Computed values

r2SCAN+rVV10 run on ZrSnS4 in P2/m finished: enthalpy of formation = -1.17 eV/atom
GGA-PBEsol run on Ti2HfPb3O9 in Cmmm, no. 65, at 2 gigapascals finished: me* = 0.70 m₀
HSE03 run on ZrHfO4 in C2 finished: calculated band gap = 5.78 eV
DFT-LDA run on ZrHfS4 in P-3m1, no. 164, ε_biax = +4.5% in the (0001) plane finished: lowest q = 0 optical phonon frequency ν_opt (minus sign if imaginary) = 25.77 cm^-1
PBE+D3(BJ) run on MoAsI in R3m, -1% uniaxial strain along [1-100] finished: a-axis length = 3.381 Å, c-axis lattice parameter = 19.10 Å, ρ_calc = 7.801 g/cm³, ⟨dNN⟩ = 2.615 Å, shortest As–X distance (X in the first shell) = 2.546 Å, maximum first-shell As–neighbour separation r_max = 2.552 Å
GFN1-xTB (tight binding) run on Al3Ga4As7 in Cm, no. 8, Cm ordering, 48% unlike pairs finished: θD from the mean sound velocity = 294.9 K
PET-OMat-S (machine-learned potential) run on V5CN4 in I4/m, no. 87 finished: lowest q = 0 optical phonon frequency ν_opt (minus sign if imaginary) = 150.8 cm^-1
GGA-PBE run on Fe3B in Cmcm, no. 63 finished: net magnetic moment μ = 1.49 Bohr magnetons per atom
PW91 run on GeSb2Te4, two-dimensional (2D) nanosheet finished: E_vac − E_VBM = 5.06 eV
DFT-LDA run on NbFeBa2O6 in P4/mmm, no. 123 (remark: not the ground state) finished: mean density of states in a window of roughly ±0.2 eV centred on EF = 0.263 states/eV per atom, spin polarisation near the Fermi level = -39.12 %, highest spin magnetic moment among all atomic sites = 3.229 Bohr magnetons
GGA-PBE run on Ge3SiO8 in C2, no. 5 finished: static relative permittivity = 5.2
GGA-PBEsol run on TiW3ZrC5 in R3m, no. 160, ε_biax = -2.4% in the (0001) plane finished: a-axis length = 3.039 Å, c-axis lattice parameter = 38.95 Å, ρ_calc = 12.00 g/cm³, ⟨dNN⟩ = 2.160 Å, shortest Zr–X distance (X in the first shell) = 2.258 Å, maximum first-shell Zr–neighbour separation r_max = 2.280 Å
revPBE run on alabandite (MnS) (remark: not the ground state; without LO-TO splitting) finished: highest phonon wavenumber at q = 0 (without LO–TO splitting) = 186 cm^-1; vs expt.: highest zone-centre phonon 185 cm⁻¹ (rock salt, infrared reflectance)
PBE+U run on Re3Gd2Ge2Si2 in P21/c, no. 14 finished: mean atomic volume = 17.2 Å³ per atom
GGA-PBEsol run on LiMnAs in P4/nmm finished: θD from the mean sound velocity = 342.1 K
PET-MAD-S 1.6 (machine-learned potential) run on TaPb2ScS6 in Fm-3m, no. 225 finished: enthalpy of formation = -1.01 eV/atom
B3PW91 run on Pb2SSe in Pmmn, on the lattice of Sn2SSe finished: calculated direct band gap = 1.154 eV; vs expt.: unstrained PbS0.5Se0.5 (alloy, Fm-3m): band gap 0.33 eV (300 K)
GGA-PBE run on MnCrSe2 in Imm2, no. 44 finished: net magnetic moment μ = 1.96 Bohr magnetons per atom
MACE-MPA-0 (machine-learned potential) run on Zn2Mg3O5 in Immm, no. 71 finished: mean atomic volume = 9.9 Å³ per atom
r²SCAN run on Ga3Fe in P42/mnm, no. 136, ε_biax = +2% in the (001) plane, all other strains zero finished: ⟨dNN⟩ = 2.388 Å, shortest Fe–X distance (X in the first shell) = 2.378 Å, maximum first-shell Fe–neighbour separation r_max = 2.815 Å
rSCAN run on Sn3SiO8 in Immm, no. 71, ε_biax = +1.5% in the (001) plane finished: hole effective mass (harmonic mean over directions) = 1.466 m₀
r2SCAN+rVV10 run on SnPd4Te5Se5 in P3m1 finished: enthalpy of formation = -0.27 eV/atom
MACE-MPA-0 (machine-learned potential) run on GaInSc2O6 in R3, no. 146, ε_biax = -2% in the (11-20) plane finished: mean atomic volume = 11.5 Å³ per atom
GGA-PBEsol run on Nb2InScO8 in P2, no. 3 finished: shortest Sc–X distance (X in the first shell) = 2.059 Å, maximum first-shell Sc–neighbour separation r_max = 2.213 Å